{"formula": "ordered Cd₀.₂₅Zn₀.₇₅S", "sg": "P4̄3m", "case": "Sb atom occupying a Cd lattice site (Sb_{Cd}), sublattice concentration 1/4", "xc": "PBEsol", "largest atomic spin magnetic moment [μB]": 0.181}
{"formula": "NiO8ICl", "sg": "R3", "case": "sheet, 2 layers", "xc": "PBE0", "largest atomic spin magnetic moment [μB]": 1.725}
{"formula": "MnPtS₄", "sg": "P2/m", "case": "2D sheet, 2L", "xc": "PBE", "largest atomic spin magnetic moment [μB]": 2.903}
{"formula": "Li₄Nb₃Mn₃Te₂O₁₆", "sg": "Cm", "xc": "PBE", "remark": "not the ground state", "largest atomic spin magnetic moment [μB]": 3.978}
{"formula": "manganese phosphorus trisulfide", "sg": "C2/m", "case": "2D sheet, 2L", "xc": "LDA", "remark": "not the ground state", "largest atomic spin magnetic moment [μB]": 4.410}
{"formula": "Ni₂₀B₆Sn₃", "sg": "Fm3̄m", "case": "neutral Ni vacancy (V_{Ni}) (14-fold site), periodic cell with 29 atoms", "xc": "LDA", "largest atomic spin magnetic moment [μB]": 0.000}
{"formula": "CsNiCl3", "sg": "P63/mmc", "lab value": "ordered moment = 0.9 μB (for Ni, neutron diffraction)", "xc": "PBEsol", "largest atomic spin magnetic moment [μB]": 1.414}
{"formula": "Gd2O3", "case": "(0001) film, about 12 Å thick, with S for the outermost O", "xc": "PBEsol", "largest atomic spin magnetic moment [μB]": 6.780}
{"formula": "α′-CoFe", "lab value": "ordered moment = 2.9 μB (for Fe, ordered alloy, neutron diffraction and magnetometer)", "xc": "PBEsol", "largest atomic spin magnetic moment [μB]": 2.764}
{"formula": "Sr₃CuFe₂O₆", "sg": "P4/mmm", "xc": "HSE06", "largest atomic spin magnetic moment [μB]": 3.321}
{"formula": "manganese(II) selenide", "sg": "R3̄m", "xc": "PBE", "largest atomic spin magnetic moment [μB]": 4.055}
{"formula": "thortveitite-type manganese pyrovanadate", "lab value": "Mn2V2O7 (alpha, triclinic, P-1): ordered moment = 5.19 μB (single crystal, for Mn, 4 K, single-crystal neutron diffraction refinement)", "xc": "PBE+U", "largest atomic spin magnetic moment [μB]": 4.517}
{"formula": "ordered W₀.₅Mo₀.₅Se₂", "sg": "P6̄m2", "case": "neutral W vacancy (V_{W}), periodic cell with 24 atoms", "xc": "LDA", "largest atomic spin magnetic moment [μB]": 0.002}
{"formula": "SbAsF₆", "sg": "Pm", "case": "Si atom occupying an As lattice site (Si_{As}), sublattice concentration 1/4", "xc": "PBE+D3(BJ)", "remark": "doubtful", "largest atomic spin magnetic moment [μB]": 0.350}
{"formula": "VNbO4", "sg": "Imm2", "xc": "HSEsol", "largest atomic spin magnetic moment [μB]": 1.347}
{"formula": "Bi₂AlRuO₆", "sg": "R3̄", "xc": "PBEsol", "largest atomic spin magnetic moment [μB]": 0.719, "formation energy referenced to the R3c phases of BiRuO₃ and BiAlO₃ [meV per atom]": 35.01}
{"formula": "nickel(II) oxide", "sg": "R3̄m", "lab value": "ordered moment = 2 μB (rhombohedral, for Ni, neutron diffraction)", "xc": "PBE+U", "largest atomic spin magnetic moment [μB]": 1.639}
{"formula": "Sn₂GeSiO₈", "sg": "Cmm2", "case": "Nb atom occupying a Sn lattice site (Nb_{Sn}) (site 2 of 2), sublattice concentration 1/8", "xc": "PBEsol", "remark": "doubtful", "largest atomic spin magnetic moment [μB]": 0.394}
{"formula": "TiAl₂GaO₆", "sg": "R3", "xc": "RPBE", "largest atomic spin magnetic moment [μB]": 0.776}
{"formula": "ordered Mg₀.₂₅Zn₀.₇₅O", "sg": "P3m1", "case": "N atom occupying an O lattice site (N_{O}) (site 1 of 4), sublattice concentration 1/16", "xc": "r2SCAN", "largest atomic spin magnetic moment [μB]": 0.428}
{"formula": "Pb₂Bi₂Fe₂ZrTiO₁₂", "sg": "C2", "xc": "BLYP", "remark": "not the ground state", "largest atomic spin magnetic moment [μB]": 3.537}
{"formula": "MnCr2S4", "sg": "I41/amd", "lab value": "MnCr2S4 (Fd-3m): ordered moment = 4.7 μB (powder, for Mn, 4.2 K, neutron diffraction)", "xc": "PBE", "remark": "doubtful: the moment doesn't fit the electron count, so bands are partly filled on this k-mesh", "largest atomic spin magnetic moment [μB]": 4.410}
{"formula": "shandite Co₃Sn₂S₂", "lab value": "ordered moment = 0.33 μB (rhombohedral shandite, single crystal, for Co, 10 K, SQUID hysteresis loop)", "xc": "PBE", "largest atomic spin magnetic moment [μB]": 0.332}
{"formula": "MnS", "sg": "Cmc21", "lab value": "MnS (α, Fm-3m): ordered moment = 5 μB (for Mn, 4.2 K)", "xc": "r2SCAN", "largest atomic spin magnetic moment [μB]": 4.079}